## Ta3Nb3Co4Cu2 [I4/mmm, No. 139]
r²SCAN results
formation energy: 0.06 eV per atom

## Ba3SrNi2O8 [Amm2, No. 38]
r²SCAN results
remark: doubtful: it includes the strain energy of another functional's geometry
formation energy: -2.13 eV per atom

## β-Mn-type Mo3Al2C
PBEsol results
formation energy: -0.21 eV per atom

## Sc5Al3 [P4/mmm, No. 123]
LDA results
remark: doubtful: it includes the strain energy of another functional's geometry
formation energy: -0.35 eV per atom

## RhCu5Al6 [Cmmm]
PET-OMat-S (machine-learned potential) results
formation energy: -0.35 eV per atom

## TaWReS6 [Cm, No. 8], sheet, 1 layer
r²SCAN results
remark: doubtful: it includes the strain energy of another functional's geometry
formation energy: -0.97 eV per atom

## Cd3Zn2Se3S2 [Cm, No. 8]
r²SCAN results
formation energy: -0.80 eV per atom

## Zr6In2N [Fm-3m, No. 225]
PET-OMAD-S (machine-learned potential) results
formation energy: -0.67 eV per atom

## Cr3CN [Cmcm, No. 63]
HSE06 results
remark: doubtful: it includes the strain energy of another functional's geometry
formation energy: 0.43 eV per atom

## Y2Cu3AlGa [Cm, No. 8]
HSE06 results
formation energy: -0.42 eV per atom

## Sr4Ni4Sn2Si3Ge3 [Cm]
SevenNet-0 (machine-learned potential) results
formation energy: -0.52 eV per atom

## Ti5Zn2Al [I4/mmm, No. 139]
HSE06 results
remark: doubtful: it includes the strain energy of another functional's geometry
formation energy: -0.22 eV per atom

## NbFeGe [Pnma, No. 62]
r²SCAN+rVV10 results
remark: doubtful: it includes the strain energy of another functional's geometry
formation energy: -0.24 eV per atom

## Mg2Cd2HgSeTe4 [Cm, No. 8]
MACE-MPA-0+D3(BJ) (machine-learned potential) results
formation energy: -0.52 eV per atom

## Sr2Sb2O7 [Cmc21, No. 36]
PBEsol results
formation energy: -2.13 eV per atom

## Ge4Sb2Te5Se [Pm]
r²SCAN+rVV10 results
formation energy: -0.01 eV per atom

## RuAsSe [P21/c, No. 14]
PBEsol results
formation energy: -0.46 eV per atom

## Ca3Ir2Ge4 [C2/m, No. 12]
PBEsol results
formation energy: -0.67 eV per atom

## KIn2ClBr2 [I4/mmm]
r²SCAN results
formation energy: -1.26 eV per atom

## Hf3Ti4C2N5 [R3m]
PET-OMat-S (machine-learned potential) results
formation energy: -1.55 eV per atom

## Pb4Sn2S2Te3Se [Amm2, No. 38]
r²SCAN results
formation energy: -0.43 eV per atom

## Ba2CuSi3 [Fmmm, No. 69]
SevenNet-0 (machine-learned potential) results
formation energy: -0.47 eV per atom

## IrGe [Pnma, No. 62]
r²SCAN results
formation energy: -0.35 eV per atom
experiment: formation enthalpy = -66.21 kJ/mol (direct synthesis calorimetry)

## CaPS3 [C2/m, No. 12]
MS-B86bl results
remark: doubtful: it includes the strain energy of another functional's geometry
formation energy: -1.01 eV per atom

## La3PAs2 [Immm, No. 71]
BEEF-vdW results
formation energy: -1.58 eV per atom

## Cu4Ge2Se5S [P1, No. 1]
PBEsol results
formation energy: -0.24 eV per atom

## La5YSb6 [C2/m]
r²SCAN+SOC results
remark: doubtful: it includes the strain energy of another functional's geometry
formation energy: -1.51 eV per atom

## CsAg2Cl3 [Cmcm, No. 63]
PBEsol results
formation energy: -0.98 eV per atom

## MgNi6P4 [P-6m2, No. 187]
LDA results
remark: doubtful: it includes the strain energy of another functional's geometry
formation energy: -0.62 eV per atom

## TaNb2Si6 [C222, No. 21]
PBEsol results
formation energy: -0.64 eV per atom

## Pt2NiCu3 [C2/m]
GAM results
remark: doubtful: it includes the strain energy of another functional's geometry
formation energy: -0.07 eV per atom

## NaCu4Se3S [P3m1]
PBEsol results
formation energy: -0.30 eV per atom